At the DFT-HSE06 level, RhAsSe [P213] (on the lattice of RhAsTe) shows a calculated VBM–CBM gap of 1.18 eV.

At the PET-OMAD-S (machine-learned potential) level, CaCu$_2$Ga$_3$ [P6/mmm] shows a mean atomic volume of 16.4 A^3/atom.

According to DFT-r2SCAN, Cu$_4$Zr$_2$Se$_5$S [Cm] has a mean atomic volume of 20.6 A^3/atom.

At the DFT-r2SCAN level, hexagonal Ni$_3$Sn (ε_[1$\bar{1}$00] = +1.2%, uniaxial) shows a mean atomic volume of 12.6 A^3/atom. In experiments on unstrained Ni3Sn (P63/mmc), the volume is 12.89 Å³/atom (diffraction).

At the PET-OMAD-S (machine-learned potential) level, ZrNbAs [I4/mmm] (+1.6% equibiaxial strain in (001), other strain components zero) shows an energy difference ΔE with respect to the unstrained lattice of 9.002 meV atom⁻¹ and an average of the two in-plane principal stresses (tension taken as positive) of 4.864 GPa.

At the HISS level, In$_3$Al$_3$P$_2$Sb$_4$ [P3m1] (at p = 1.5 GPa) shows a calculated VBM–CBM gap of 0.54 eV.

At the PET-OMat-S (machine-learned potential) level, ZrWC [P$\bar{6}$2m] shows a mean atomic volume of 13.7 A^3/atom.

According to RS-DDH, ordered Sc$_{0.5}$Al$_{0.5}$N [P3m1] has a calculated VBM–CBM gap of 4.48 eV.

At the MACE-MPA-0 (machine-learned potential) level, InAl4SbAs4 [Imm2] shows a formation energy per atom of -0.35 eV/atom.

According to DD-RSH-CAM, SrMg2Zr2O7 [Imm2] (on the lattice of SrMg2Ti2O7) has a calculated E$_g$^dir of 7.217 eV.

According to DFT-r2SCAN, AuAgIn$_4$ [P2/m] (constrained to the AuAgSn$_4$ lattice) (remark: without LO-TO splitting) has a highest optical phonon frequency at Γ of 128 cm^-1.

According to B3PW91, half-Heusler HfPtGe (biaxial ε$_∥$ = +0.8%, (111) plane) has a calculated E$_g$^dir of 2.151 eV.

According to BEEF-vdW, Mg$_3$Zn$_3$S$_4$Se$_2$ [P4mm] has a formation energy per atom of -0.93 eV/atom.

According to PBEsol+D3, chalcopyrite cadmium germanium phosphide [I$\bar{4}$2d] has a mean atomic volume of 21.7 A^3/atom. In the lab, CdGeP2 (I-42d) shows a volume of 22.15 Å³/atom (diffraction).

According to AK13, KLi$_2$SbS$_4$ [I$\bar{4}$2m] has a directionally averaged hole effective mass (harmonic mean) of 3.361 m_e.

At the PBEsol+DMFT level, Nb$_2$MoCo [P4/mmm] (ε_[001] = +2.4%, uniaxial) shows a largest lasting magnetic moment of any d shell in the paramagnetic regime of 0.672 Bohr magnetons, a max. d-shell μ$_{inst}$ of 1.739 Bohr magnetons and a quasiparticle mass renormalization of 1.654.

At the AM05 level, Au$_2$HgSnSeTe$_3$ [Cm] shows a calculated VBM–CBM gap of 0.00 eV.

According to DFT-r2SCAN, RbScPH [P6$_3$mc] has an ε(0) of 8.3.

According to DFT-HSE06, FrScO$_2$ [I$\bar{4}$2d] has a mean atomic volume of 21.5 A^3/atom.

According to DFT-PBEsol, Hf$_4$PbGe [I422] has an elastic stiffness coefficient c$_{33}$ of 232.9 GPa, an elastic stiffness coefficient c$_{44}$ of 90.27 GPa, a Poisson's ratio (Voigt–Reuss–Hill average) of 0.254, a v$_L$ (polycrystal) of 4.140 km/s, a shear sound speed (polycrystalline) of 2.378 km/s and an elastic Debye temperature θ$_D$ of 286.6 K.

According to HSE03, Mg$_3$Co$_2$Ga [P4/mmm] (remark: doubtful: it relaxed to a cell whose proportions differ from the given one's by over 8%) has a lowest q = 0 optical phonon frequency ν$_{opt}$ (minus sign if imaginary) of 98.02 cm^-1.

At the PET-OMat-S+D3(BJ) (machine-learned potential) level, GeBiTe$_2$Se [C2] (biaxial ε$_∥$ = -1%, (001) plane) shows a mean atomic volume of 30.5 A^3/atom.

According to DFT-PBEsol, AuCu2AsTe4 [I-42m] has a D(E) averaged from about 0.2 eV below to about 0.2 eV above E$_F$ of 0.355 states/eV per atom, a Hill-averaged shear modulus G$_H$ of 18.10 GPa, an aggregate Young's modulus Y (VRH) of 49.34 GPa, an elastic stiffness coefficient c$_{11}$ of 76.54 GPa, an elastic stiffness coefficient c$_{12}$ of 55.05 GPa and an elastic stiffness coefficient c$_{13}$ of 51.19 GPa.

At the MS0 level, BeCd2ZnTe4 [R3m] (+2% biaxial strain in the (0001) plane) shows a mean atomic volume of 30.8 A^3/atom.